Calculations on NaGdHgPb [F-43m] with DFT (r2SCAN) yield an average volume per atom of 26 Å³ per atom.
Calculations on SrIrGa [C2/m] with DFT (r2SCAN) yield an average volume per atom of 23 Å³ per atom.
Calculations on Na4Ba3P4 [Immm] with r²SCAN+rVV10 yield an average volume per atom of 26 Å³ per atom.
With r²SCAN+rVV10, we obtain for BeGeCl4 [Cmcm] an average volume per atom of 24 Å³ per atom.
Calculations on Na3USb3Se8 [R-3m] with r²SCAN+rVV10 yield an average volume per atom of 27 Å³ per atom.
With DFT (r2SCAN), we obtain for InVO4 [Pnc2] an average volume per atom of 11 Å³ per atom. In experiments on InVO4 (Cmcm), the volume is 13.53 Å³/atom (diffraction).
Calculations on NaSr2AlP3 [C2/m] with DFT (r2SCAN) yield an average volume per atom of 24 Å³ per atom.
With DFT (r2SCAN), we obtain for TiVMo2 [P4/mmm] an average volume per atom of 15 Å³ per atom.
With DFT (r2SCAN), we obtain for TiVMnFe [F-43m] an average volume per atom of 13 Å³ per atom.
With DFT (r2SCAN), we obtain for ZrTaAl [Imma] an average volume per atom of 19 Å³ per atom.
With DFT (r2SCAN), we obtain for Na4HgTl3 [P-4m2] an average volume per atom of 25 Å³ per atom.
With DFT (r2SCAN), we obtain for V2GeC [R3m] an average volume per atom of 12 Å³ per atom.
With DFT (r2SCAN), we obtain for ScMgPd2Ga2 [P-3m1] an average volume per atom of 17 Å³ per atom.
Calculations on GdO(OH) [P21/m] with DFT (r2SCAN) yield an average volume per atom of 12 Å³ per atom.
With DFT (r2SCAN), we obtain for HoIrSn [P-62m] an average volume per atom of 21 Å³ per atom.
With DFT (r2SCAN), we obtain for Al2(Se2O5)(SeO3)2 [Pc] an average volume per atom of 13 Å³ per atom.
Calculations on HfCr3Ge2 [P63/mmc] with DFT (r2SCAN) yield an average volume per atom of 15 Å³ per atom.
With DFT (r2SCAN), we obtain for YCuAuGe2 [I-4m2] an average volume per atom of 18 Å³ per atom.
With DFT (r2SCAN), we obtain for SrCu2Zn [Pmmn] an average volume per atom of 21 Å³ per atom.
With DFT (r2SCAN), we obtain for Hf8C2N3 [C2/m] an average volume per atom of 15 Å³ per atom.
With DFT (r2SCAN), we obtain for L12 Ni3Sn [Pm-3m] an average volume per atom of 13 Å³ per atom. In the lab, it shows a volume of 13.03 Å³/atom (diffraction).
With r²SCAN+rVV10, we obtain for Rb3Ce3InSe8 [R-3m] an average volume per atom of 33 Å³ per atom.
With DFT (r2SCAN), we obtain for HfPd3Zn2 [P-3m1] an average volume per atom of 15 Å³ per atom.
Calculations on Pd2CuAg2 [C2/c] with DFT (r2SCAN) yield an average volume per atom of 15 Å³ per atom.